Calculated properties

Within HSE06, the (11$\bar{2}$0) Zr$_2$TiVC$_4$ surface (R3m) (6.3 Å film) (remark: doubtful: it includes the strain energy of another functional's geometry) is found to have a surface energy of 3.07 J/m².
the (10$\bar{1}$0) PtNi$_5$ surface (P$\bar{3}$m1) (8.9 Å film) was studied in r2SCAN, where its mean distance to the nearest neighbour equals 2.426 Å, its distance between the film's outermost nuclei equals 7.686 Å and its shortest distance between two atoms equals 2.390 Å.
A neutral hafnium interstitial in Hf$_5$Sb$_3$ (Fmmm) (32-atom cell, Hf-rich) was studied in HSE06 (remark: doubtful: it includes the strain energy of another functional's geometry), where its formation energy equals 5.30 eV.
Within PBEsol, the (1 0 0) MgMnP surface (P4/nmm) (3.7 Å film) is found to have a magnetic moment of 0.73 μB per atom.
CaCoO (P42/mmc) was studied in PBEsol, where its volume equals 14.0 Å³ per atom.
Within r2SCAN, a neutral Al-on-Ag antisite in Co2AgAl2 (R3m) (35-atom cell) is found to have a mean outward shift of the defect site's first shell of neighbours of -0.016 Å and a largest shift of a host atom of 0.033 Å.
Co$_7$Pt$_6$ (R$\bar{3}$m) was studied in PBEsol+SOC, where its magnetic moment equals 1.14 μB per atom.
Ti substituting for Mn in Li2MnBr5 (Cm) (1 in 4) was studied in r2SCAN (remark: doubtful: the moment doesn't fit the electron count, so bands are partly filled on this k-mesh), where its net spin moment of the cell equals 4.333 μB and its largest spin moment on one atom equals 4.135 μB.
Within HSE06, the (1 0 1) scheelite LuVO$_4$ surface (13.5 Å film) is found to have a theoretical band gap of 4.52 eV. Experiment gives bulk LuVO4 (I41/amd) a band gap of 3.79 eV (normal-incidence reflectance maximum).
Cadmium on the aluminum site (site 4 of 4) in Al$_7$N$_2$As$_5$ (Cm) (1 in 14) was studied in PBEsol (remark: doubtful: it relaxed to a cell whose proportions differ from the given one's by over 8%), where its substitution energy equals 1.44 eV.
Within r²SCAN+SOC, Ti$_4$PtZn (P4/mmm) is found to have a volume of 16.0 Å³ per atom.
The (100) surface of BaMgAsF (P4/nmm) (8.7 Å film) was studied in HSE06, where its ionization energy equals 4.03 eV.
Within PBEsol+DMFT, the (11$\bar{2}$0) RuCoNi$_2$ surface (P$\bar{6}$m2) (3.8 Å film) is found to have a largest lasting moment of a d shell in the paramagnet of 1.604 μB, a largest instantaneous moment of a d shell of 1.869 μB and a mass enhancement of the quasiparticles of 4.296.
Within r2SCAN, nickel on the silicon site in Ba$_3$SiO$_5$ (I4/mcm) (1 in 4) is found to have a lattice constant a of 7.285 Å, a lattice constant c of 11.38 Å, a mean distance from the doped site to its 4 nearest neighbours of 1.796 Å and a change in volume per atom of 0.516 %.
Within r2SCAN, Zr substituting for Sc (next to 3 C) in Sc8C3O (R-3m) (1 in 16) is found to have a lattice constant a of 6.585 Å, a lattice constant c of 16.26 Å, a mean distance from the doped site to its 3 nearest neighbours of 2.250 Å and a change in volume per atom of -0.084 %.
Within HSE06, a neutral Zn vacancy (next to 4 Te) in Hg3Zn2SeTe4 (Imm2) (30-atom cell, from the pure elements) (remark: doubtful: it includes the strain energy of another functional's geometry) is found to have a formation energy of 2.95 eV.
Within SevenNet-0 (machine-learned potential), ErTl (Pm$\bar{3}$m) is found to have a volume of 26.9 Å³ per atom. When it is measured, the volume is 25.64 Å³/atom (diffraction).
Within r²SCAN+SOC, Pb substituting for Ti in Ti3Pt (Pm-3n) (1 in 24) is found to have a substitution energy of 1.20 eV.
Within PBEsol, LiCdInTeSe$_2$ (P1) is found to have a hole mass (harmonic mean over directions) of 0.335 m_e, a shear modulus (Hill average) of 12.96 GPa, a Young's modulus (Hill average) of 34.43 GPa, a highest zone-centre vibration of the computed cell of 382.3 cm⁻¹, an energy of mixing from LiCdInSe3 and LiCdInTe3 in the Cm structure of -1.030 meV/atom and a Poisson's ratio (Hill average) of 0.329.
Sc$_5$Sb$_4$S (I4/mmm) was studied in optB88-vdW, where its density of states within about 0.2 eV of the Fermi level equals 0.289 states/eV per atom.
Within LDA, the (1 0 0) Cd$_2$SeTe surface (Pmn2$_1$) (8.9 Å film) is found to have an ionization energy of 5.70 eV.
Within HSE06, a neutral platinum vacancy defect (site 1 of 3) in TiPt$_3$Si$_6$ (P3m1) (30-atom cell, from the pure elements) (remark: doubtful: it includes the strain energy of another functional's geometry) is found to have a formation energy of 2.68 eV.
Zinc on the silver site in a sheet of Ag$_2$HfCl$_6$ (1 in 8) was studied in HISS, where its ionization energy equals 4.29 eV.
Within r2SCAN, In$_5$GaP$_4$Sb$_2$ (C222) is found to have a lattice constant a of 6.044 Å, a lattice constant b of 18.13 Å and a lattice constant c of 6.042 Å.
the (1 1 0) Pt$_5$B$_2$ surface (C2/c) (9.0 Å film) was studied in GAM (remark: doubtful: it includes the strain energy of another functional's geometry), where its surface energy equals 1.51 J/m².
Within r2SCAN, a neutral nitrogen vacancy defect (next to 1 Mo, 4 Ti and 1 Zr) in Zr$_2$Ti$_4$MoN$_7$ (P$\bar{1}$) (42-atom cell) (remark: doubtful: the cells may differ in a second way, such as a distortion that only some of them made, so their differences needn't come from the stated change) is found to have a density of states within about 0.4 eV of the Fermi level of 0.393 states/eV per atom.
the (1 0 0) MgHg$_2$Se$_3$ surface (Imm2) (10.8 Å film) was studied in LDA (remark: doubtful: it includes the strain energy of another functional's geometry), where its surface energy equals 0.37 J/m².
the (1 1 0) Ti$_5$Ru$_4$Al surface (P4/mmm) (8.7 Å film) was studied in HSE06 (remark: doubtful: it includes the strain energy of another functional's geometry), where its surface energy equals 2.55 J/m².
A neutral arsenic antisite on the nitrogen site (next to 3 Ga and 1 In) in InGa$_3$N$_2$As$_2$ (Pm) (32-atom cell, from the pure elements) was studied in r2SCAN, where its formation energy equals -0.98 eV.
Within r2SCAN, germanium on the aluminum site in Ga$_3$Al$_2$Sb$_5$ (C2) (1 in 8) is found to have a theoretical widest gap near the Fermi level of 0.632 eV and a theoretical gap between filled and empty levels of 0.000 eV. When Al0.4Ga0.6Sb (alloy, F-43m) is measured, the band gap is 1.16 eV (300 K, cast ingot, p-type 8.6e17 to 2.8e18 cm-3, optical).
A (110) film of Nb4VC5 (about 9 Å thick ({321} on the underlying cubic axes), with Mo for the outermost Nb) was studied in TM, where its work function equals 3.98 eV.
Bismuth on the antimony site in Y$_2$Sc$_2$CSb$_2$ (I4/mmm) (1 in 10) was studied in HSE06, where its substitution energy equals 0.62 eV.